First-principles data

At the r2SCAN level, delta-CsPbI3 (Pnma) shows a V/N of 47 Å3/atom. When it is measured, the volume is 44.39 Å³/atom (293 K, diffraction).

At the vdW-DF-cx level, AlAu2Hf (Fm-3m) shows a V/N of 18 Å3/atom.

At the MACE-MPA-0 (a learned potential that was trained on PBE), at its own relaxed structure and not DFT's level, ferruccite (sodium tetrafluoroborate) (Cmcm) shows a V/N of 13 Å3/atom. In experiments on NaBF4 (Cmcm), the volume is 12.11 Å³/atom (diffraction).

According to revTPSS, As2Mn2Zn (P-3m1) has a V/N of 15 Å3/atom. Experimentally, it has a volume of 19.13 Å³/atom (diffraction).

At the B3LYP level, aragonite-type lead carbonate shows a V/N of 14 Å3/atom. Measurements on it find a volume of 13.50 Å³/atom (diffraction).

At the OFR2 level, P12PrRu4 (Im-3) shows a V/N of 15 Å3/atom.

At the LAK level, CePt (Cmcm) shows a V/N of 26 Å3/atom. When CePt (Cmcm) is measured, the volume is 23.78 Å³/atom (diffraction).

According to RPBE, rubidium tetrachlorocuprate (Cmce) has a V/N of 34 Å3/atom. Experiment gives it a volume of 28.70 Å³/atom (diffraction).

At the BLYP level, α-cobalt(II) iodide (P-3m1) (remark: it relaxed far from the starting structure) shows a V/N of 57 Å3/atom.

At the LAK level, L12 Rh3Ti shows a V/N of 15 Å3/atom. Experimentally, it has a volume of 13.96 Å³/atom (diffraction).

According to r²SCANh, Mn15Si26 (I-42d) has a V/N of 12 Å3/atom. In experiments on it, the volume is 12.18 Å³/atom (diffraction).

At the B3LYP level, cubic perovskite rubidium cobalt fluoride shows a V/N of 15 Å3/atom.

According to PBE, β-B2HfO5 has a V/N of 9 Å3/atom.

According to revPBE+D3, B3KO9Zn4 (P2/c) has a V/N of 13 Å3/atom. When B3KO9Zn4 (P2/c) is measured, the volume is 12.70 Å³/atom (diffraction).

According to optB88-vdW, FeBr2 (P-3m1) has a V/N of 25 Å3/atom. Experiment gives it a volume of 25.63 Å³/atom (293 K, diffraction).

According to vdW-DF2, fluorite uranium dioxide has a V/N of 15 Å3/atom. Experimentally, UO2 (Fm-3m) has a volume of 13.63 Å³/atom (diffraction).

At the PET-OMATPES (a learned potential that was trained on r²SCAN), at its own relaxed structure and not DFT's level, B2 cobalt aluminide (Pm-3m) shows a V/N of 11 Å3/atom.

At the LAK level, 1T-hafnium ditelluride (P-3m1) shows a V/N of 34 Å3/atom.

According to PBE0, wakefieldite (yttrium orthovanadate) has a V/N of 13 Å3/atom. Measurements on YVO4 (I41/amd) find a volume of 13.28 Å³/atom (diffraction).

According to PBE, chalcopyrite silver indium telluride has a V/N of 35 Å3/atom. In the lab, AgInTe2 (I-42d) shows a volume of 33.02 Å³/atom (diffraction).

According to HSEsol, Ba2GdInTe5 (Cmc21) has a V/N of 36 Å3/atom. In experiments on it, the volume is 35.32 Å³/atom (153 K, diffraction).

At the vdW-DF3-opt2 level, NaCl-type strontium sulfide shows a V/N of 27 Å3/atom. Experimentally, it has a volume of 27.27 Å³/atom (diffraction).

At the r²SCAN+D3 level, orthorhombic indium vanadate shows a V/N of 13 Å3/atom. Experimentally, it has a volume of 13.53 Å³/atom (diffraction).

According to vdW-DF-cx, Tl6SeI4 (P4/mnc) has a V/N of 36 Å3/atom. Measurements on it find a volume of 37.04 Å³/atom (diffraction).